DFT results

Formula & Space group & Case & Theory & Remark & Result & lab value \\
\hline
rhombohedral GaP & R$\bar{3}$m & at 8 GPa & r2SCAN+D3(BJ) & - & harmonic average of the effective mass of holes over crystal directions 0.251 m₀ & GaP (F-43m) at ambient pressure: hole mass 0.67 m_e (300 K) \\
orthorhombic NaBF$_4$ & - & -0.5% biaxial strain in the (100) plane & SevenNet-0+D3(BJ) (machine-learned potential) & - & average volume per atom 11.9 Å^3/atom & unstrained NaBF4 (Cmcm): volume 12.11 Å³/atom (diffraction) \\
cubic Li$_2$WO$_4$ & Fd$\bar{3}$m & +2.4% biaxial strain in the (001) plane, other dimensions held & DFT (PBEsol) & - & ε(0) 12.7 & unstrained Li2WO4 (R-3): static permittivity 5.5 (ceramic, at microwave frequency, sintered at 640 C) \\
Pb2TiHfO6 & P4/mmm & - & DFT (PBE) & - & CBM effective mass 0.28 m₀ & - \\
hexagonal LiAuTe & P6$_3$/mmc & - & PBE+D3(BJ) & doubtful: it relaxed to a cell whose proportions differ from the given one's by over 8%; without LO-TO splitting & top zone-centre optical mode 280 cm^-1 & - \\
rhombohedral Ti$_4$CN$_3$ & R$\bar{3}$m & -4.5% biaxial strain in the (0001) plane & DFT (PBE) & - & average volume per atom 9.1 Å^3/atom & - \\
hexagonal ordered Hf$_{0.5}$Zr$_{0.5}$ReSi & P$\bar{6}$2m & - & SevenNet-l3i5 (machine-learned potential) & - & formation energy -0.78 eV per atom & - \\
cubic PtNiSi & F$\bar{4}$3m & - & DFT (PBEsol) & - & formation energy -0.20 eV per atom & - \\
Nb2O5 & Pmmn & - & DFT (PBEsol) & - & average volume per atom 13.9 Å^3/atom & Nb2O5 (C2/c): volume 11.91 Å³/atom (diffraction) \\
hexagonal KSrCO$_3$F & P$\bar{6}$m2 & +1.5% uniaxial strain along [0001] & DFT (PBEsol) & - & ε(0) 11.8 & - \\
trigonal Mn$_2$NCl & P3m1 & spins ferromagnetic & DFT (PBEsol) & - & total magnetic moment per atom 0.69 Bohr magnetons per atom & - \\
LiBiBr$_4$ & - & two-dimensional structure, -0.5% biaxial strain in its plane & DFT (LDA) & doubtful & harmonic average of the effective mass of holes over crystal directions 0.956 m₀ & - \\
orthorhombic VFe$_6$Co$_5$ & Cmmm & +6.75% shear strain between [100] and [010] & revPBE & doubtful & computed bandgap 0.00 eV & - \\
monoclinic InGa$_3$Al$_2$N$_6$ & Cm & +2% uniaxial strain along [010] & DFT (PBE) & - & CBM effective mass 0.18 m₀ & - \\
tetragonal InGa$_2$N$_3$ & I$\bar{4}$m2 & - & DFT (PBEsol) & - & mass density 6.488 g cm⁻³; avg. NN distance r$_{NN}$ 1.990 angstrom; a-axis lattice constant 3.283 angstrom; unit-cell parameter c 14.08 angstrom; ⟨d$_{NN}$⟩ (N site, 4-fold coordination) 2.020 angstrom & - \\
rock-salt MgSe & Fm-3m & - & DFT (PBEsol) & without LO-TO splitting & top zone-centre optical mode 191 cm^-1 & - \\